First-principles data

| Compound | Space group | System | Functional | Remark | Result | lab value |
|---|---|---|---|---|---|---|
| inverse Heusler Ti₂CoSi | - | +1% biaxial strain in the (001) plane | GGA-PBE | - | calculated Eg 0.00 eV | - |
| rhombohedral Ag1 Au1 Zn6 | #166 | at 2.5 GPa | GGA-PBEsol | - | V/N 14.0 Å³ per atom | - |
| hexagonal O2 Si1 | #180 | +1.2% shear strain between [0001] and [11-20] | GGA-PBEsol | - | electron effective mass m* 0.52 m_e | O2 Si1 (amorphous): electron mass = 0.5 m_e (film, tunnelling effective mass, thermally grown thin oxide, Fowler-Nordheim tunnelling) |
| SrScCu10 | P6/mmm | at 4 GPa | GGA-PBE | - | (V − V0)/V0 -3.782 % | - |
| orthorhombic Al1 B3 N3 P1 | #44 | - | LDA | - | hole effective mass mh* harmonically averaged over directions 0.540 m_e | - |
| Al1 As1 | - | -3% biaxial strain in the (001) plane, other dimensions held | LAK | without LO-TO splitting | highest-frequency Γ mode without LO–TO splitting 391 1/cm | unstrained Al1 As1 (zinc blende, F-43m): highest zone-centre phonon = 363 cm⁻¹ (Raman) |
| orthorhombic Cs1 Cu1 S4 Y2 | #63 | - | GGA-PBEsol | - | V/N 23.3 Å³ per atom | - |
| orthorhombic Ge2 Pb1 Se3 | #71 | - | r2SCANh | - | calculated minimum vertical band gap 0.511 eV | - |
| PtAgCu2 | P2/m | +2% biaxial strain in the (001) plane | EAM (force field) | - | strain energy 7.843 meV atom⁻¹; avg. in-plane stress (+ = tension) 4.451 GPa | - |
| rhombohedral Ba2 Bi1 O6 Ta1 | #148 | - | r²SCAN | - | E_form -2.81 eV/atom | - |
| SnSiO4 | I41md | - | SevenNet-0 (machine-learned potential) | without LO-TO splitting | highest-frequency Γ mode without LO–TO splitting 828 1/cm | - |
| MoVC2 | Pmma | +1% biaxial strain in the (010) plane | GGA-PBE | - | DOS within ~0.2 eV of EF 0.625 states/eV per atom; strain energy 4.209 meV atom⁻¹; avg. in-plane stress (+ = tension) 6.756 GPa | - |
| tetragonal N1 Ta2 | #141 | - | LDA | - | density 16.42 g/cm³; mean nearest-neighbour distance 2.124 angstrom; lattice parameter along the a axis 4.341 angstrom; c 8.069 angstrom; mean bond length between the Ta site and its 3 nearest neighbours 2.157 angstrom | N1 Ta2 (hexagonal): density = 15.81 g/cm³ |
| trigonal Ga3 In1 Te4 | #156 | - | PBE+D3(BJ) | doubtful: the gap is so narrow that the bands may be inverted | hole effective mass mh* harmonically averaged over directions 0.097 m_e | - |
| trigonal C3 Ta2 V1 | #164 | -1.6% uniaxial strain along [0001] | MACE-MPA-0 (machine-learned potential) | - | V/N 10.4 Å³ per atom | - |
| tetragonal As1 Si1 W1 | #129 | - | GGA-PBE | - | wavenumber of the lowest-lying optical phonon at the Brillouin zone centre (negative if imaginary) 112.3 1/cm | - |